First-principles data

We ran r2SCAN+rVV10 on SmInS3 (space group Pmc21) (remark: without LO-TO splitting) and found that its top zone-centre optical mode is 355 cm-1. When LiBi₃O₆ (space group No. 14) is calculated with r2SCANh (remark: without LO-TO splitting), the top zone-centre optical mode is 584 cm-1. We ran r2SCANh on Bi₃AlO₆ (space group No. 36) (remark: without LO-TO splitting) and found that its top zone-centre optical mode is 767 cm-1. When Er3Ga5O12 (space group Ia-3d) is calculated with HSE06+D3 (remark: without LO-TO splitting), the top zone-centre optical mode is 783 cm-1. When HgGaAlSe₄ (space group No. 82) is calculated with r2SCANh (remark: without LO-TO splitting), the top zone-centre optical mode is 366 cm-1. When chalcopyrite CuGaTe₂ is calculated with HSE06+D3 (remark: without LO-TO splitting), the top zone-centre optical mode is 224 cm-1. We ran r2SCANh on Sr3Ga2As4 (space group C2/c) (remark: without LO-TO splitting) and found that its top zone-centre optical mode is 242 cm-1. When MgSnP2 (space group I-42d) is calculated with HSEsol (remark: without LO-TO splitting), the top zone-centre optical mode is 374 cm-1. We ran HSE on α-BaHf(PO₄)₂ (remark: without LO-TO splitting) and found that its top zone-centre optical mode is 1216 cm-1. When Ba₃Ti₂O₇ (space group No. 139) is calculated with r2SCANh (remark: without LO-TO splitting), the top zone-centre optical mode is 620 cm-1. We ran r2SCAN+rVV10 on Ag₂MgSiS₄ (space group No. 7) (remark: without LO-TO splitting) and found that its top zone-centre optical mode is 525 cm-1. When CsBe₂(BO₃)F₂ (space group No. 155) is calculated with r2SCANh (remark: without LO-TO splitting), the top zone-centre optical mode is 1312 cm-1. We ran r²SCAN on Gd₃AsO₇ (space group No. 62) (remark: without LO-TO splitting) and found that its top zone-centre optical mode is 728 cm-1. We ran r2SCAN+rVV10 on CsSbS2 (space group P21/c) (remark: without LO-TO splitting) and found that its top zone-centre optical mode is 373 cm-1. We ran r2SCAN0 on SrCaO₂ (space group No. 123) (remark: without LO-TO splitting) and found that its top zone-centre optical mode is 398 cm-1. When Y₂VO₅ (space group No. 15) is calculated with r2SCAN+U (remark: without LO-TO splitting), the top zone-centre optical mode is 813 cm-1. We ran r2SCANh on Bi₂TeO₆ (space group No. 14) (remark: without LO-TO splitting) and found that its top zone-centre optical mode is 818 cm-1. We ran r2SCANh on Sr₂YNbO₆ (space group No. 14) (remark: without LO-TO splitting) and found that its top zone-centre optical mode is 795 cm-1. When h-BaTiO₃ is calculated with r2SCANh (remark: without LO-TO splitting), the top zone-centre optical mode is 793 cm-1. As measured, BaTiO3 (P4mm) has a highest zone-centre phonon of 515 cm⁻¹ (single crystal, Raman). We ran PBE0 on KZrF5 (space group P-1) (remark: without LO-TO splitting) and found that its top zone-centre optical mode is 595 cm-1. We ran HSE on Al₂Si₂O₇ (space group No. 15) (remark: without LO-TO splitting) and found that its top zone-centre optical mode is 1135 cm-1. We ran r2SCAN0 on CaFe2O4-type BaDy₂O₄ (remark: without LO-TO splitting) and found that its top zone-centre optical mode is 596 cm-1. When CaInO(BO3) (space group Pnma) is calculated with r²SCAN (remark: without LO-TO splitting), the top zone-centre optical mode is 1366 cm-1. When CdAlSbTe (space group No. 160) is calculated with HSE06+D3 (remark: without LO-TO splitting), the top zone-centre optical mode is 324 cm-1. We ran r²SCAN on Cu2ZnSiSe2S2 (space group Pmn21) (remark: without LO-TO splitting) and found that its top zone-centre optical mode is 469 cm-1. When double perovskite Ca₂InTaO₆ is calculated with r²SCAN (remark: without LO-TO splitting), the top zone-centre optical mode is 794 cm-1. We ran r2SCAN+U on InV₃O₈ (space group No. 1) (remark: without LO-TO splitting) and found that its top zone-centre optical mode is 952 cm-1. We ran HSE on CuCdGaS₃ (space group No. 20) (remark: without LO-TO splitting) and found that its top zone-centre optical mode is 355 cm-1. We ran r2SCAN0 on Ba₂Sn₃O₈ (space group No. 11) (remark: without LO-TO splitting) and found that its top zone-centre optical mode is 848 cm-1. When Sr₂SiO₄ (space group No. 36) is calculated with r2SCAN0 (remark: without LO-TO splitting), the top zone-centre optical mode is 941 cm-1. When Ca₂Si₂As₃P (space group No. 5) is calculated with r2SCANh (remark: without LO-TO splitting), the top zone-centre optical mode is 488 cm-1. We ran r2SCANh on MgTiN₂ (space group No. 166) (remark: without LO-TO splitting) and found that its top zone-centre optical mode is 710 cm-1.